Simulation summary

Compound, Symmetry, System, Functional, Result, lab value
Ag2HgSiS2Se2, #42, -, r2SCAN+D3(BJ), formation enthalpy -0.38 eV/atom, -
SbIn3Se6, P21/m, -, SevenNet-l3i5+D3(BJ) (machine-learned potential), lowest Γ-point phonon frequency excluding acoustic modes (imaginary reported as negative) 24.12 cm^-1, -
TiNb2Pt4Al, #166, -, PET-OMat-S (machine-learned potential), formation enthalpy -0.64 eV/atom, -
BNH5Cl, #36, -, HLE17, median photon energy of the optical transitions 12.50 eV, -
TiCr2, Fd-3m, -1.2% uniaxial strain along [111], PBEsol, volume 12.9 Å^3/atom, unstrained TiCr2 (P63/mmc): volume 14.05 Å³/atom (diffraction)
MgZrPd2, #225, -, HSE06, single-crystal elastic constant C44 48.36 GPa; Poisson's ratio νH in the Hill approximation 0.363; longitudinal sound velocity vl (polycrystalline) 4.792 km s⁻¹; S-wave velocity of the polycrystalline material 2.223 km s⁻¹; Debye temperature from elastic constants 288.2 K, -
C5H6N2O5, P-1, at 1 GPa, rVV10, theoretical minimum direct band gap 2.489 eV, -
BaMoSe3, #221, -, r2SCAN, N(E) within ~0.2 eV of EF 0.691 states/eV per atom, -
YCuO3, #167, "+1.6% (0001) biaxial strain, out-of-plane dimension fixed", r2SCAN, mean nearest-neighbour (NN) spacing 2.023 Å; minimum distance from O to its nearest neighbors 1.963 Å; distance from O to its farthest first-shell neighbor 1.963 Å, -
Bi6S2Te7, #12, -, r2SCAN, volume 34.8 Å^3/atom, -
Bi3InS6, #160, -, r2SCAN+D3(BJ), reciprocal of the direction-averaged inverse hole effective mass 0.945 m₀, -
nine-layer rhombohedral barium ruthenate, -, -1% isotropic strain within the (0001) plane, PBEsol, volume 13.2 Å^3/atom, unstrained BaRuO3 (R-3m): volume 13.78 Å³/atom (diffraction)